Simulation summary

With DFT (r2SCAN), we obtain for inverse trirutile WCr2O6 (space group P4_2/mnm) (remark: not the ground state) a volume of 10.3 Å³/atom. As measured, it has a volume of 10.35 Å³/atom (diffraction). With DFT (r2SCAN), we obtain for rhombohedral Pd2LaMg (space group R-3m) a volume of 21.8 Å³/atom. With hybrid DFT (HSE06), we obtain for Ti3TaN (space group Pm-3m) a volume of 14.3 Å³/atom. Calculations on La4Ag3Cu (space group P4/mmm) with GAM yield a volume of 29.3 Å³/atom. With DFT (PBEsol), we obtain for V2Ru (space group P-3m1) a volume of 13.0 Å³/atom. With DFT (PBEsol), we obtain for rhombohedral Bi3In3Se8 (space group R-3m) a volume of 29.9 Å³/atom. With GAM, we obtain for orthorhombic Hg2ZnMgSeTe3 (space group Pmm2) a volume of 34.4 Å³/atom. Calculations on Ta2CN (space group P3m1) with PET-MAD-S 1.6 (machine-learned potential) yield a volume of 13.5 Å³/atom. Calculations on triclinic Pb6Te3SeBr4 (space group P1) with PET-MAD-S 1.6 (machine-learned potential) yield a volume of 37.9 Å³/atom. Calculations on tetragonal In2Au (space group I4/mcm) with GAM yield a volume of 24.0 Å³/atom. In experiments on In2Au (Fm-3m), the volume is 22.91 Å³/atom (diffraction). Calculations on triclinic Hg2MgSSe2 (space group P1) with DFT (r2SCAN) yield a volume of 27.2 Å³/atom. Calculations on monoclinic gadolinium disulfide (space group P2_1/c) with DFT (r2SCAN) yield a volume of 20.7 Å³/atom. Calculations on tetragonal Al2W5Ti (space group P-4m2) with EAM (force field) yield a volume of 17.0 Å³/atom. Calculations on trigonal Ca2SrP2 (space group P-3m1) with DFT-LDA yield a volume of 26.8 Å³/atom. With DFT (r2SCAN), we obtain for hexagonal Al4Pd2Sc3 (space group P-6) a volume of 17.8 Å³/atom. With DFT (PBEsol), we obtain for orthorhombic Zr3CN (space group Imm2) a volume of 14.8 Å³/atom. Calculations on hexagonal AlInSc (space group P-6m2) with DFT (PBEsol) yield a volume of 19.9 Å³/atom. With DFT (PBEsol), we obtain for Sc2TeS (space group R3m) a volume of 20.3 Å³/atom. With DFT (PBEsol), we obtain for Cu3Al (space group P63/mmc) a volume of 12.0 Å³/atom. Calculations on W4TeS7 (space group Pm) with r2SCAN+D3(BJ) yield a volume of 19.4 Å³/atom. Calculations on monoclinic Sn4Au4Cu3In (space group C2/m) with PET-OMat-S (machine-learned potential) yield a volume of 20.0 Å³/atom. With r2SCAN+D3(BJ), we obtain for rhombohedral InGeTe (space group R-3m) a volume of 31.2 Å³/atom. With DFT (PBEsol), we obtain for KTlInF7 (space group Amm2) a volume of 15.8 Å³/atom. Calculations on hexagonal trilithium arsenide (space group P6_3/mmc) with DFT (PBEsol) yield a volume of 16.0 Å³/atom. In the lab, Li3As (P63/mmc) shows a volume of 16.27 Å³/atom (diffraction). With MACE-MPA-0 (machine-learned potential), we obtain for monoclinic Al6NiCo5 (space group P2/m) a volume of 11.7 Å³/atom. Calculations on orthorhombic SnInCuSe4 (space group Imma) with DFT (PBEsol) yield a volume of 23.7 Å³/atom. Calculations on CrB-type yttrium monosilicide with MACE-MPA-0 (machine-learned potential) yield a volume of 21.7 Å³/atom. With SevenNet-l3i5 (machine-learned potential), we obtain for monoclinic Zn4Au4La2MgLi (space group C2/m) a volume of 20.7 Å³/atom. Calculations on orthorhombic mercuric selenide (space group Pnma) with r2SCAN+D3(BJ) yield a volume of 27.4 Å³/atom. Experimentally, HgSe (F-43m) has a volume of 28.07 Å³/atom (diffraction). With hybrid DFT (HSE06), we obtain for alpha-thorium(IV) chloride a volume of 27.7 Å³/atom. Experiment gives ThCl4 (I41/amd) a volume of 26.88 Å³/atom (diffraction). With r2SCAN+rVV10, we obtain for orthorhombic Cu5RuTi6 (space group Cmm2) a volume of 14.1 Å³/atom. Calculations on monoclinic Bi2ScSe3SCl (space group Cm) with DFT (PBEsol) yield a volume of 24.3 Å³/atom.